TaSn2S5Se (space group Cm)
functional: PBE+D3(BJ)
lattice constant a: 6.429 Å
lattice constant b: 11.03 Å
lattice constant c: 5.814 Å
density: 5.296 g/cm³
mean distance to the nearest neighbour: 2.492 Å
β of the conventional cell: 90.49 °

Fe2Co3Ag3 (space group P4mm)
functional: DFT (PBEsol)
lattice constant a: 3.819 Å
lattice constant c: 7.184 Å

WSTe (space group P-3m1), I_Te, 1 in every 8, with -2.25% equibiaxial strain parallel to (0001) in the ordered crystal's frame
functional: PBE+D3(BJ)
lattice constant a: 3.246 Å
lattice constant c: 13.11 Å
change in volume per atom: 0.351 %

monoclinic HfO2 (space group P21/c)
functional: DFT (PBEsol)
lattice constant a: 5.099 Å
lattice constant b: 5.174 Å
lattice constant c: 5.265 Å
β of the conventional cell: 99.59 °
experiment: a = 5.116, b = 5.172, c = 5.295 Å (on the paper's own axes)